We ran PET-OMat-S (machine-learned potential) on α-Si3N4 (P31c) (-1.6% uniaxial strain along [11-20]) and found that its atomic volume is 10.6 Å^3/atom. When unstrained Si3N4 (P31c) is measured, the volume is 10.49 Å³/atom (diffraction).
When Hf2ZrNbN4 (Pmm2) is calculated with DFT-PBEsol, the N(E) within ~0.2 eV of E<sub>F</sub> is 0.325 states/eV per atom.
When Co<sub>4</sub>GeSi<sub>3</sub> (#146) (pressure: 3 GPa) is calculated with DFT-PBE, the relative volume change is -1.421 %.
When Ga<sub>2</sub>BSbAs<sub>2</sub> (#156) is calculated with PET-OMAD-S (machine-learned potential), the min. optical phonon freq. at Γ (imag. as negative) is 50.40 cm⁻¹.
We ran DFT-PBE on Hf3ZrO8 (P-4m2) (-1.2% biaxial strain in the (001) plane) and found that its elastic strain energy is 6.048 meV per atom and its mean biaxial stress (tension positive) is -6.934 GPa.
We ran DFT-r2SCAN on Pt<sub>8</sub>Ge<sub>3</sub>Si<sub>5</sub> (#6) (-1% strain applied along the [100] axis) and found that its calculated band gap is 0.00 eV.
When Li4NbCu3O8 (C2/m) (+1.5% biaxial strain in the (001) plane) is calculated with DFT-PBEsol, the length of lattice vector a is 10.90 angstrom, the cell parameter along the b axis is 5.773 angstrom, the unit-cell parameter c is 5.697 angstrom, the theoretical density is 4.738 g/cm3, the mean nearest-neighbor separation is 1.990 angstrom and the minimum first-shell coordination distance d<sub>min</sub> of O is 1.919 angstrom.
When NbAlN<sub>2</sub> (niobium aluminum nitride) (#164) (under biaxial strain of +1.2% in the (0001) plane) is calculated with DFT-r2SCAN, the atomic volume is 9.8 Å^3/atom.
When LaTiAl<sub>2</sub>O<sub>6</sub> (lanthanum titanium aluminum oxide) (#125) is calculated with MACE-MPA-0 (machine-learned potential), the min. optical phonon freq. at Γ (imag. as negative) is -291.9 cm⁻¹.
When MnGeO<sub>3</sub> ilmenite (under biaxial strain of +0.8% in the (0001) plane) is calculated with DFT-PBEsol, the ε<sub>zz</sub> (z normal to the (0001) plane) is -0.721 %.
When the Cu-Ga compound CuGa<sub>2</sub> (#38) (pressure: 1.5 GPa) is calculated with CHGNet 0.3.0 (machine-learned potential), the atomic volume is 16.2 Å^3/atom. In the lab, CuGa2 (P4/mmm) at ambient pressure shows a volume of 15.59 Å³/atom (diffraction).
When ZrO<sub>2</sub> (zirconium oxide) (#29) is calculated with rigid-ion Morse (force field), the atomic volume is 11.4 Å^3/atom. Measurements on it find a volume of 11.28 Å³/atom (diffraction).